DFT results

Within DFT (PBEsol), the (0 0 1) face of alpha-tantalum metal (film thickness 16.4 Å) is found to have an average DOS within approximately ±0.2 eV of the Fermi level of 1.100 states/eV per atom.
Within SevenNet-0 (machine-learned potential), a neutral antimony vacancy (V_Sb) in SrCuSb in #194 (relative to the pure elements, supercell of 24 atoms) is found to have a ΔE_f of 2.25 eV.
Within DFT (PBE), fluorite-type PtIn2 is found to have a volume of 22.5 Å³/atom. As measured, PtIn2 (Fm-3m) has a volume of 21.37 Å³/atom (diffraction).
Within DFT (PBE), a neutral manganese vacancy (V_Mn) in pyrophanite (manganese(II) titanate) (periodic cell with 40 atoms) is found to have a net magnetic moment of the simulation cell (spin only) of 3.003 μB and a largest local magnetic moment (spin contribution) of 4.327 μB.
A sheet of Mo3S4Te2 in Cm (1 layer) was studied in PBE+D3(BJ) (remark: doubtful), where its CBM depth below vacuum equals 3.35 eV.
Aluminum on the tin site (Al_Sn) (next to 4 Sn) in Sn5Ge3Si2 in #8 (1/15 substitution) was studied in DFT (LDA), where its substitutional energy equals 0.07 eV.
Within Stillinger-Weber (force field), HgZn7S8 in Pm is found to have a volume of 20.5 Å³/atom.
Within HSE06@PBE, the (11-20) face of LiNbO3-type magnesium metasilicate (film thickness 9.7 Å) is found to have a calculated direct band gap of 5.472 eV. Experimentally, bulk MgSiO3 (enstatite, Pbca) has a band gap of 8.8 eV (300 K, normal-incidence specular reflectance).
The (11-20) face of NbSiC2 in #160 (film thickness 4.8 Å) was studied in DFT (PBEsol), where its average DOS within approximately ±0.2 eV of the Fermi level equals 0.269 states/eV per atom.
Within SevenNet-l3i5 (machine-learned potential), SrSc2HfGe2 in #107 is found to have a volume of 23.6 Å³/atom.
Within CHGNet 0.3.0 (machine-learned potential), hexagonal close-packed magnesium metal is found to have a volume of 22.8 Å³/atom. In experiments on Mg (P63/mmc), the volume is 23.24 Å³/atom (diffraction).
Within DFT (r2SCAN), a neutral Ga-on-Al antisite in GaAlP2 in R3m (28-atom cell) is found to have an average outward breathing displacement of the defect's nearest neighbours of -0.008 Å and a largest displacement magnitude among host-lattice atoms of 0.016 Å.
The (001) surface of AgFeAs in P4/nmm (18.3 Å film) was studied in revPBE (remark: doubtful), where its average DOS within approximately ±0.2 eV of the Fermi level equals 0.487 states/eV per atom.
Within HSE06@PBE, the (1 1 0) face of Na4H3F in #123 (film thickness 9.6 Å) is found to have a CBM depth below vacuum of 0.78 eV.
TaVN2 in P-6m2 was studied in PET-MAD-S 1.6 (machine-learned potential), where its bulk modulus K equals 286 GPa.
Within DFT (PBE), Ir2ZnSi2 in #164 is found to have a cell length a of 4.001 Å and a c of 5.495 Å.